When anticotunnite dilithium oxide is calculated with DFT (PBEsol), the volume is 7.6 Å³ per atom. Measurements on Li2O (Fm-3m) find a volume of 8.18 Å³/atom (diffraction).
When Na2InGaSe4 (I-4) is calculated with AK13, the calculated energy gap is 3.16 eV.
When Rb2LiIrI6 (P-3m1) is calculated with PET-OMAD-S (machine-learned potential) (remark: without LO-TO splitting), the highest optical phonon frequency at Γ is 233 cm⁻¹.
We ran DFT-LDA on TiCoAgCu (F-43m) and found that its total magnetic moment per atom is 0.00 μ_B/atom.
When AlLaSn (P63/mmc) is calculated with HSE06 hybrid DFT, the C44 is 54.86 GPa, the polycrystalline Poisson's ratio ν (Hill average) is 0.234, the polycrystalline longitudinal sound velocity is 4.534 km/s, the v_t (polycrystal) is 2.672 km/s and the Θ_D (elastic) is 295.8 K.
When ordered Hf0.5Ti0.5S2 (C2/c) is calculated with r2SCAN+rVV10, the mass density is 4.707 g/cm^3, the average distance from each atom to its closest neighbor is 2.454 angstrom, the a-axis length is 11.62 angstrom, the b-axis lattice constant is 7.057 angstrom, the cell parameter along the c axis is 6.103 angstrom and the conventional-cell β is 90.01 °.
When PdFeOTe (P4/nmm) is calculated with PBEsol+DMFT, the maximum PM-phase persistent d-shell moment is 3.120 Bohr magnetons and the largest equal-time local magnetic moment of any d shell is 3.262 Bohr magnetons.
When In3Ga2N4As (R3m) (uniaxial [0001] strain of +0.75%) is calculated with r2SCAN meta-GGA, the frequency of the lowest Γ-point optical mode (negative values denote imaginary frequencies) is 45.24 cm⁻¹.
When CuCoP (P4/nmm) is calculated with HSE06 hybrid DFT, the formation energy from the elements is -0.19 eV/atom.
When Sr2CaSbBrCl2 (P4/mmm) is calculated with r2SCAN meta-GGA, the volume is 34.8 Å³ per atom.
When InAl2N3 (P-3m1) (+1.6% uniaxial strain along [11-20]) is calculated with optB88-vdW, the total energy per atom referenced to zero strain is 2.665 meV atom⁻¹ and the σ (uniaxial, tension positive) is 5.438 GPa.
We ran HSE06 hybrid DFT on rubidium hexafluorotungstate(V) (R-3) (remark: doubtful: the cells may be in different spin or electronic states, so their differences needn't come from the stated change) and found that its calculated energy gap is 0.00 eV.